Simulation summary

| formula | space group | system | measured | method | remark | result |
|---|---|---|---|---|---|---|
| (11-20)-oriented Cd3Zn2S3Se2 surface | R3m | 8.1 Å film | - | DFT-LDA | - | electron affinity χ 4.28 eV |
| (0001)-oriented ilmenite-type lithium metaniobate surface | - | 9.5 Å film | LiNbO3 (R3c): electron affinity 1.5 eV | DFT (PBEsol) | - | electron affinity χ 2.73 eV |
| Lu3ScGa2Al2O12 | R3 | - | - | DFT (PBE) | doubtful: the cell and its end members may not have kept one structure | ΔE_mix vs. R3 Lu2GaAlO6 and R3 Sc2GaAlO6 4.569 meV/atom |
| (11-20)-oriented thallium indium sulfide-III surface | - | 3.8 Å film | - | DFT-LDA | - | electron affinity χ 3.96 eV |
| nickel trialuminide | Cmmm | substitutional Ge on the Al site (Ge(Al)) (next to 10 Al and 2 Ni), 1 in 24 | - | DFT (PBEsol) | - | substitutional energy 0.27 eV |
| In2Ge2O7 | Fd-3m | neutral Cu interstitial, 44-atom cell | undoped In2Ge2O7 (C2/m): band gap 4.43 eV | r2SCAN+D3(BJ) | - | calculated max. energy gap near EF 0.569 eV; calculated highest occupied to lowest unoccupied eigenvalue gap 0.000 eV |
| Cd2SeTe | R3m | (11-20) surface, 4.5 Å film | - | MACE-MPA-0 (machine-learned potential) | - | specific surface energy 0.16 J m⁻² |
| Pt4GeSi | C2/m | (100) surface, 13.3 Å film | - | DFT (PBE) | - | DOS within ~0.2 eV of EF 0.258 states/eV per atom |
| DyFe2Ge2 | I4/mmm | - | band gap 0 eV (metallic, no gap) | DFT (PBE) | - | calculated band gap Eg 0.00 eV |
| CoNiSi4 | R-3m | - | - | DFT (PBEsol) | - | lattice parameter along the a axis 3.771 Å; lattice constant c 18.48 Å; D_calc 5.032 g/cm³; average nearest-neighbor distance 2.291 Å; shortest interatomic distance 2.276 Å |
| BaCa2Ta3O9 | P-3m1 | - | - | DFT (PBEsol) | - | atomic volume 13.0 Å^3/atom |
| Hf2MoSiC4 | P3m1 | substitutional Ti on the Hf site (Ti(Hf)) (site 1 of 2), 1 in 8 | - | DFT (PBEsol) | - | substitutional energy -0.09 eV |
| W3MoS4Se4 | P-6m2 | P substituting for Se (next to 3 Mo), 1 in 12 | - | PBE+D3(BJ) | - | lattice parameter along the a axis 3.210 Å; lattice constant c 24.66 Å; average bond length at the dopant site (3 nearest neighbors) 2.406 Å; relative change in volume per atom -0.985 % |
| antifluorite diberyllium boride | Fm-3m | - | formation enthalpy -16.7 kcal/mol (298 K) | PET-OMat-S (machine-learned potential) | - | formation enthalpy 0.05 eV/atom |
| TiTaAl6 | P4/mmm | neutral Al-site vacancy (V(Al)) (next to 8 Al and 4 Ta), 32-atom cell | - | r2SCAN meta-GGA | - | DOS within ~0.4 eV of EF 0.404 states/eV per atom |
| (100)-oriented SiHfO4 surface | P4/nbm | 10.1 Å film | - | revPBE | doubtful: it includes the strain energy of another functional's geometry | specific surface energy 0.50 J m⁻² |
| In2AlNP2 | P3m1 | - | - | PET-OMat-S (machine-learned potential) | without LO-TO splitting | highest Γ-point phonon frequency 482 1/cm |
| (110)-oriented Ge2N2O surface | Cmc2_1 | 19.7 Å film | - | r2SCAN meta-GGA | - | electron affinity χ 4.20 eV |
| (11-20)-oriented Al2NP surface | P3m1 | 7.0 Å film | - | DFT-LDA | - | calculated minimum direct band gap 1.568 eV |
| (11-20)-oriented InAlPAs surface | P3m1 | 8.1 Å film | - | PBE+D3 | doubtful: it includes the strain energy of another functional's geometry | specific surface energy 0.63 J m⁻² |
| CaAu2Cd | - | (110)-oriented slab, about 7 Å thick | - | optB86b-vdW | - | E_vac − EF 3.74 eV |
| WRuIr2O8 | Cmmm | neutral W on the Ir site (W(Ir)), 24-atom cell | - | DFT (PBE) | - | DOS within ~0.4 eV of EF 0.334 states/eV per atom |
| (110)-oriented chalcopyrite copper indium ditelluride surface | - | 6.7 Å film | - | r2SCAN meta-GGA | - | average nearest-neighbor distance 2.586 Å; geometric slab thickness excluding atomic radii 4.774 Å; shortest interatomic distance 2.510 Å |
| zinc-blende aluminum monophosphide | - | neutral P-site vacancy (V(P)), 54-atom cell | - | r2SCAN+D3(BJ) | doubtful | net spin magnetic moment per cell 1 μ_B |
| (0001)-oriented Mo3InTe3 surface | P6_3/m | 11.5 Å film | bulk Mo3InTe3 (P63/m): band gap 0 eV (a metal, no gap) | DFT (PBE) | - | calculated band gap Eg 0.00 eV |
| diamond-cubic Ge | Fd-3m | (111) surface, 6.7 Å film, hydrogen-capped | - | HSEsol | - | calculated band gap Eg 1.21 eV |
| In2Sb2Se3Te3 | Cm | ultrathin sheet, 1 layer | - | PBE+D3 | doubtful | valence band maximum below the vacuum level 5.44 eV |
| CdHgZnS3 | P3m1 | - | - | PET-MAD-S 1.6 (machine-learned potential) | - | formation enthalpy -0.66 eV/atom |
| V3Al3Bi2Sb | C2 | - | - | TPSS | - | DOS within ~0.4 eV of EF 0.544 states/eV per atom; spin polarisation near the Fermi level 9.58 %; largest single-site spin moment (m_max) 0.824 μ_B |
| (11-20)-oriented Zn2SSe surface | P3m1 | 5.9 Å film | - | HSE06@PBE | - | electron affinity χ 3.36 eV |
| B2 MgAu | - | - | - | PET-MAD-S 1.6 (machine-learned potential) | - | polycrystalline longitudinal sound velocity 3.319 km/s; polycrystalline shear wave velocity 1.670 km/s; elastic Debye temperature θD 214.2 K |
| MgZnO2 | P3m1 | neutral Zn-site vacancy (V(Zn)) (site 1 of 2), 32-atom cell | - | revPBE+D3(BJ) | - | net spin magnetic moment per cell 1.991 μ_B; largest single-site spin moment (m_max) 0.393 μ_B |